Simulation summary

Crystal; Symmetry; System; Theory; Remark; Result; observed
F₄PbSr; R-3m; fixed BaSrF₄ cell; HSE06@PBE; -; theoretical band gap Eg 5.96 eV; -
GeSi3; R3m; -1.5% biaxial strain in the (0001) plane; PBEsol; -; "lattice constant a 3.822 Å; lattice constant c 19.12 Å; volumetric mass density 3.231 g/cm³; mean NN distance 2.349 Å; shortest center-to-vertex distance in the Si coordination polyhedron 2.343 Å; maximum first-shell bond length around silicon 2.397 Å"; -
GeO₈Pb₂Si; Cmm2; -; PBEsol; -; "volumetric mass density 7.973 g/cm³; mean NN distance 1.893 Å; lattice constant a 6.532 Å; unit-cell parameter b 6.558 Å; lattice constant c 6.254 Å; ⟨dNN⟩ (Pb site, 6-fold coordination) 2.151 Å"; -
HfS₂Se₂Sn; P-3m1; -; MACE-MPA-0 (machine-learned potential); doubtful: it includes the strain energy of another functional's geometry; formation enthalpy -0.83 eV per atom; -
orthorhombic MgSiN2; Pna21; -; PBE; -; CBM effective mass 0.35 m_e; -
K2Se; Fm-3m; on the lattice of Rb2Se; r²SCAN+D4; -; theoretical band gap Eg 2.25 eV; -
Al₃Cu₃Pt₂; P-6m2; -; PBE; -; density of states within about 0.2 eV of the Fermi energy 0.446 states/eV per atom; -
Ag₂Cs₂Te₄Ti; P4₂/mcm; -; PET-MAD-S 1.6 (machine-learned potential); -; "C44 11.21 GPa; isotropic Poisson ratio (VRH) 0.283; polycrystalline longitudinal elastic wave velocity vl 2.530 km/s; shear sound speed (polycrystalline) 1.391 km/s; Debye characteristic temperature from elastic data 140.0 K"; -
Al2B4N5P; P3m1; -; rev-vdW-DF2; -; density of states within about 0.4 eV of the Fermi energy 0.190 states/eV per atom; -
BiS₄V; P-6m2; +2.4% strain applied along the [11-20] axis; PBE+D3(BJ); -; total magnetic moment per atom 0.14 μ_B/atom; -
ordered CuBr₀.₇₅Cl₀.₂₅; Pm-3m; -; PBE; -; formation enthalpy -0.17 eV per atom; -
ordered Cd₀.₅Zn₀.₅S; P3m1; -; PBEsol+D3(BJ); -; atomic volume 21.6 Å^3/atom; -
BeSiZr; P6₃/mmc; ε_biax = +1.5% in the (10-10) plane, all other strains zero; PBEsol; without LO-TO splitting; highest-frequency Γ mode without LO–TO splitting 661 cm-1; -
Hf₂O₆Zr; Immm; 6 GPa; PBEsol; -; atomic volume 10.4 Å^3/atom; -
CoCuO₂; P4/mmm; -; PBE; not the ground state; "volumetric mass density 6.643 g/cm³; mean NN distance 2.046 Å; lattice constant a 2.894 Å; lattice constant c 4.611 Å; ⟨dNN⟩ (Co site, 4-fold coordination) 2.046 Å"; -
MgZnGe2O6; R3; -1.2% uniaxial strain along [11-20]; LDA; doubtful; harmonic average of the effective mass of holes over crystal directions 2.442 m_e; -
NbMnSi; P-62m; -; PBEsol; -; atomic volume 13.4 Å^3/atom; volume = 14.07 Å³/atom (diffraction)
BeO₄Te; I-4; -; PBEsol; -; formation enthalpy -1.40 eV per atom; -
Bi₂FeO₆Ru; R3; (0001) in-plane biaxial strain of +1.2%; MACE-MPA-0 (machine-learned potential); not the ground state; atomic volume 13.2 Å^3/atom; -
lead sulfide (PbS); P6₃mc; -; HSE06; -; theoretical minimum direct band gap 2.052 eV; PbS (rocksalt, Fm-3m): smallest direct gap = 0.41 eV (300 K, direct)
Ag₂CoCu; Ama2; +2% strain applied along the [010] axis; PBE; -; total magnetic moment per atom 0.38 μ_B/atom; -
C₅Si₄Ti; R3m; -; PET-MAD-S 1.6+D3(BJ) (machine-learned potential); without LO-TO splitting; highest-frequency Γ mode without LO–TO splitting 903 cm-1; -
C₃GeSi₃Sn; Cm; (100) in-plane biaxial strain of +0.5%; LAK; -; theoretical band gap Eg 0.00 eV; -
Co₇Mo₃Nb₂Ti; R3m; -; PBE; doubtful; atomic volume 13.1 Å^3/atom; -
N₂O₃Zr₃; Cmc2₁; (100) in-plane biaxial strain of -1%; PBEsol; -; "lattice constant a 3.992 Å; unit-cell parameter b 10.59 Å; lattice constant c 10.62 Å; volumetric mass density 5.173 g/cm³; mean NN distance 2.067 Å; shortest center-to-vertex distance in the O coordination polyhedron 2.034 Å"; -
sodium nitrate (NaNO₃); R32; shear strain of +6.75% between the [1-100] and [0001] directions; PBEsol; -; theoretical minimum direct band gap 3.348 eV; -
CoNi₂O₆Te; R3; shear strain of +1.5% between the [11-20] and [0001] directions; PBE; -; total magnetic moment per atom 0.30 μ_B/atom; -
Lu₂NdO₆Y; R32; -; HSE06; -; largest local spin magnetic moment μ_spin 2.826 μB; -
C₅Hf₃W₃; Cm; -; LDA; -; density of states within about 0.4 eV of the Fermi energy 0.361 states/eV per atom; -
O₆PbSn₂Sr; P-6m2; -; r²SCAN; -; atomic volume 15.2 Å^3/atom; -
BaO₆PbTi₂; P4mm; -; PBE; -; "volumetric mass density 6.239 g/cm³; mean NN distance 2.024 Å; lattice constant a 5.498 Å; lattice constant c 4.722 Å; ⟨dNN⟩ (Pb site, 12-fold coordination) 2.923 Å"; -
C₂Hf₅N₃; R-3m; -; PBEsol; -; density of states within about 0.2 eV of the Fermi energy 0.225 states/eV per atom; -